Computed values

LDA gives wurtzite InN (at 3 GPa) a mean atomic volume of 14.7 Å^3/atom. In the lab, InN (P63mc) at ambient pressure shows a volume of 15.39 Å³/atom (diffraction). PBEsol predicts that hexagonal NbB2 (remark: without LO-TO splitting) has a highest optical phonon frequency at Γ of 810 cm^-1. HSE06@PBE predicts that zinc blende InP (F-43m, #216) (+0.75% biaxial strain in the (111) plane) has a calculated energy band gap of 1.23 eV. In experiments on unstrained InP (cubic (-43m), F-43m), the band gap is 1.35 eV. PBEsol gives tetragonal ordered Ti0.5Hf0.5C (I41/amd, #141) a C33 of 536.1 GPa, a C44 of 166.2 GPa, a ν_H of 0.209, a longitudinal acoustic velocity (polycrystalline average) of 7.287 km s⁻¹, a v_t (polycrystal) of 4.418 km s⁻¹ and a Debye temperature derived from elastic moduli of 651.2 K. PET-OMAD-S (machine-learned potential) predicts that cubic AgCd (Pm-3m, #221) (-2.4% uniaxial strain along [111]) has a mean atomic volume of 17.9 Å^3/atom. In the lab, unstrained AgCd (Pm-3m) shows a volume of 18.46 Å³/atom (diffraction). PBEsol gives D022 TiAl3 (I4/mmm) an electronic DOS in a window of about ±0.2 eV centered on the Fermi energy of 0.430 states/eV per atom, a mean Fermi speed of 4.643 10⁵ m/s, a bulk resistivity × MFP, directional mean of 14.43 10⁻¹⁶ Ω m² and a resistivity–mean free path product in the basal plane of 14.09 10⁻¹⁶ Ω m². PBEsol predicts that beta-NaN3 (at 7.5 GPa) has a mean atomic volume of 11.9 Å^3/atom. PBE gives tetragonal RhS2 (P42/mnm, #136) a lowest ω_opt(Γ) (< 0 if imaginary) of -142.6 cm^-1. PBEsol predicts that rhombohedral Al4C3 has an electron band mass of 0.34 mₑ. PBEsol gives BeZnSe2 (R3m) (+0.5% biaxial strain in the (0001) plane) a mean atomic volume of 19.8 Å^3/atom. PBEsol gives tetragonal TaTiW2 (P4/mmm, #123) an E_f of -0.01 eV/atom. revPBE+D3(BJ) gives tetragonal GeO2 (I41/amd, #141) a calculated smallest direct gap of 2.729 eV. As measured, GeO2 (rutile, P42/mnm) has a band gap of 4.68 eV. PET-OMAD-S (machine-learned potential) predicts that HfPtSi (F-43m) has an E_f of -1.04 eV/atom. LDA predicts that fcc Cu (-1.5% biaxial strain in the (001) plane) has a mean atomic volume of 10.7 Å^3/atom. Measurements on unstrained Cu (Fm-3m) find a volume of 11.81 Å³/atom (diffraction). HSE06@PBE gives chalcopyrite ZnSiAs2 (I-42d) a calculated energy band gap of 1.76 eV. Measurements on it find a band gap of 1.7 eV. PBEsol gives NaSnSi (P4/nmm) (remark: without LO-TO splitting) a highest optical phonon frequency at Γ of 249 cm^-1.